First-principles data

formula, symmetry, system, functional, remark, result, measured
rhombohedral Co₃Ge₆NiTe₆, #148, "(101̄1) face, slab: large", "BEEF-vdW, on RPBE's structures", -, H adsorption energy (BEEF-vdW) -0.15 eV, -
cubic BeO₄Rb₂Si, #216, Be-site Al (Al_{Be}), the study of a defect in HSE06 (on r2SCAN's structures), -, HSE06 donor charge transition level below the conduction band minimum 0.45 eV; acceptor transition level of the defect above the valence band maximum (HSE06) 6.15 eV; deepest defect transition level measured from the nearer of the VBM and CBM (HSE06) 0.45 eV, -
YAu2, I4/mmm, -, "RPA on RPBE's orbitals, for r2SCAN+rVV10's lowest face", -, surface formation energy calculated within the random-phase approximation (RPA) 1.26 J/m2, -
Cs2MgSnSe2S2, P21212, -, DFT (PBEsol), -, G 12 GPa; E-modulus 31 GPa, -
PrNi3, R-3m, -, DFT (r2SCAN), -, volumetric mass density 8.78 g/cm3; formation energy with respect to competing phases 6 meV per atom; total density of states (TDOS) at EF 0.75 per eV per atom, -
orthorhombic IrW, #51, (001) face, DFT (r2SCAN), -, E_surf 3.08 J/m2, -
trigonal Hf₇N₁₈Ta₅, #143, -, DFT (r2SCAN), the magnetic order is undecided, maximum on-site magnetic moment 0.14 Bohr magnetons; net magnetization 0.03 T; absolute DOS spin polarization at EF 85 %, -
cubic ordered SnTe₀.₂₅Se₀.₇₅, #198, -, r2SCAN+rVV10, -, K0 24 GPa, -
tetragonal As₃CsIn₂Zn, #131, -, r2SCAN+rVV10, -, G 18 GPa; E-modulus 48 GPa, -
rhombohedral Ba₈O₂₄Ta₄Zr₃, #166, -, DFT (r2SCAN), -, K0 127 GPa, -
CuGeSbTe, P-421m, -, r2SCAN+rVV10, -, volumetric mass density 5.95 g/cm3; formation energy with respect to competing phases 51 meV per atom; E_coh per atom 3.38 eV per atom; total density of states (TDOS) at EF 0.07 per eV per atom, -
tetragonal N₂Nb₃O₄, #140, (001) face, DFT (r2SCAN), perhaps lowered by a distortion, E_surf 2.03 J/m2, -
cubic AgHg₂Lu, #225, -, DFT (r2SCAN), -, calculated energy band gap 0.00 eV, -
monoclinic LuSi₂Th, #15, -, DFT (r2SCAN), -, G 45 GPa; E-modulus 116 GPa, -
hexagonal AlPtSc, #194, -, "r2SCAN, from the Fermi surface", -, average plasma frequency 5.14 eV, -
NaSbOF4, C2/c, -, r2SCAN+rVV10, -, average volume per atom 14.1 Å³ per atom, -
cubic O₄Rb₃Ta, #198, -, hybrid DFT (HSE06), -, calculated energy band gap 5.11 eV, -
Ga3AsTe3, R3m, -, r2SCAN+rVV10, -, G 27 GPa; E-modulus 68 GPa, -
β-pyrochlore CsO₆W₂, -, (111) face, DFT (r2SCAN), -, E_surf 0.71 J/m2, -
triclinic Ba₆O₂₅Sr₄V₆, #1, native O interstitial (Oᵢ), DFT (r2SCAN), -, E_bind (single O interstitial) 1.06 eV; lattice volume expansion due to a single oxygen interstitial -7.9 Å^3, -
beta-YF3-type F₃Lu, -, (010) face, DFT (r2SCAN), -, E_surf 0.62 J/m2, -
triclinic AsCd₁₁HLi₁₈S₃₉Sn₉, #1, -, DFT (r2SCAN), -, net spin moment 0.00 μB/atom, -
rhombohedral NiS₆Sc₇, #148, (32̄1̄2) face, DFT (r2SCAN), -, ΔE_ads of undissociated NH₃ at the r²SCAN level -0.96 eV, -
Ba2Sb2O5, Pnma, -, DFT (r2SCAN), -, volumetric mass density 5.27 g/cm3; formation energy with respect to competing phases -38 meV per atom; E_coh per atom 4.85 eV per atom, -
tetragonal Hf₃Nb₂Sb₃, #129, -, DFT (r2SCAN), -, volumetric mass density 10.44 g/cm3; formation energy with respect to competing phases 36 meV per atom; E_coh per atom 5.43 eV per atom; total density of states (TDOS) at EF 0.51 per eV per atom, -
RbHf4N5, P63mc, -, DFT (r2SCAN), -, net spin moment 0.00 μB/atom, -
monoclinic O₇Pt₂Sc₂, #15, -, DFT (r2SCAN), -, average volume per atom 12.3 Å³ per atom, -
orthorhombic GaGd₂Hf₃N₃, #63, -, DFT (r2SCAN), -, maximum on-site magnetic moment 6.95 Bohr magnetons; net magnetization 0.00 T; absolute DOS spin polarization at EF 0.00 %; FM stabilisation energy against the most favourable competing order -16 meV per magnetic atom, -
monoclinic InS₆Sc₈Se₆, #12, -, DFT (r2SCAN), -, volumetric mass density 4.04 g/cm3; formation energy with respect to competing phases 76 meV per atom; E_coh per atom 5.12 eV per atom; total density of states (TDOS) at EF 0.34 per eV per atom, -
monoclinic Sb₂Se₃, #14, -, r2SCAN+D4, -, K0 18 GPa, "Sb2Se3 (Pnma): bulk modulus 30 GPa (powder, pressure-volume equation of state)"
triclinic Ba₇HgO₂₈Sr₆, #2, -, DFT (r2SCAN), -, r2SCAN high-frequency relative permittivity 3.38, -
α-PbO2-type GeO2, Pbcn, -, DFT (r2SCAN), -, hydrogenic donor binding energy 22.5 meV; donor Bohr radius 24.3 Å; static dielectric constant for point-charge screening 13.2, -